Simulation summary

[HSE06, as a correction to r2SCAN+rVV10] (1 1 0) Ga2SiS surface (I-42d): ionization energy of the lowest-energy surface (HSE06) = 5.61 eV, HSE06 electron affinity = 3.50 eV
[HSE06, as a correction to r2SCAN+rVV10] (0 0 1) YSbSe3 surface (P2_1/m): ionization energy of the lowest-energy surface (HSE06) = 5.66 eV, HSE06 electron affinity = 4.42 eV
[HSE06, as a correction to r2SCAN+rVV10] Ga2SnTe (I-42d), (110) surface: ionization energy of the lowest-energy surface (HSE06) = 4.68 eV, HSE06 electron affinity = 3.80 eV
[HSE06, as a correction to r2SCAN+rVV10] HoBiSe3 (Pnma), (001) surface (remark: 4f levels left out): ionization energy of the lowest-energy surface (HSE06) = 6.02 eV, HSE06 electron affinity = 4.39 eV
[HSE06, as a correction to r2SCAN+rVV10] (0 0 1) AlSiP3 surface (Pnma): ionization energy of the lowest-energy surface (HSE06) = 5.35 eV, HSE06 electron affinity = 4.50 eV
[HSE06, as a correction to r2SCAN+rVV10] Rb2GeS3 (C2/m), (11-1) surface (remark: about 0.7 eV more on a face of like energy): ionization energy of the lowest-energy surface (HSE06) = 5.25 eV, HSE06 electron affinity = 1.82 eV
[HSE06, as a correction to r2SCAN+rVV10] SrGe7N10 (Pc), (010) surface (remark: a learned potential puts a cut that couldn't be used 0.29 J/m² lower): ionization energy of the lowest-energy surface (HSE06) = 6.23 eV, HSE06 electron affinity = 2.46 eV
[HSE06, as a correction to r2SCAN+rVV10] SrZnOTe (P63mc), (10-10) surface: ionization energy of the lowest-energy surface (HSE06) = 4.95 eV, HSE06 electron affinity = 1.99 eV
[HSE06, as a correction to r2SCAN+rVV10] (1 0 0) Mg4Te3Se surface (P-4m2): ionization energy of the lowest-energy surface (HSE06) = 6.37 eV, HSE06 electron affinity = 3.21 eV
[HSE06, as a correction to r2SCAN+rVV10] LiGe2N3 (Cmc21), (110) surface: ionization energy of the lowest-energy surface (HSE06) = 6.48 eV, HSE06 electron affinity = 1.88 eV
[HSE06, as a correction to r2SCAN+rVV10] (1 1 -1) Rb2SnTeSe2 surface (C2/m) (remark: about 0.6 eV more on a face of like energy): ionization energy of the lowest-energy surface (HSE06) = 4.98 eV, HSE06 electron affinity = 2.75 eV
[HSE06, as a correction to r2SCAN+rVV10] (1 1 0) alpha-copper indium diselenide surface: ionization energy of the lowest-energy surface (HSE06) = 5.58 eV, HSE06 electron affinity = 4.65 eV; vs measured: CuInSe2 (chalcopyrite, I-42d): electron affinity 4.58 eV (300 K); CuInSe2 (I-42d): ionisation energy 5.65 eV (single crystal, (011) face, photoelectron spectroscopy)
[HSE06, as a correction to r2SCAN+rVV10] (1 0 0) Y3Ge6N11 surface (P4bm) (remark: a learned potential puts a cut that couldn't be used 0.32 J/m² lower; the crystal distorts in a learned potential): ionization energy of the lowest-energy surface (HSE06) = 5.03 eV, HSE06 electron affinity = 0.96 eV
[HSE06, as a correction to r2SCAN] tricalcium aluminate (Ca3Al2O6) (R-3m), (01-12)-oriented surface (remark: a learned potential puts a cut that couldn't be used 0.13 J/m² lower; the crystal distorts in a learned potential): ionization energy of the lowest-energy surface (HSE06) = 4.69 eV, HSE06 electron affinity = -0.01 eV
[HSE06, as a correction to r2SCAN+rVV10] (1 1 -1) AgHg2InS4 surface (Cm): ionization energy of the lowest-energy surface (HSE06) = 5.89 eV, HSE06 electron affinity = 5.15 eV
[HSE06, as a correction to r2SCAN+rVV10] (1 1 0) Cu3NbTe2Se2 surface (Cmm2): ionization energy of the lowest-energy surface (HSE06) = 4.71 eV, HSE06 electron affinity = 3.16 eV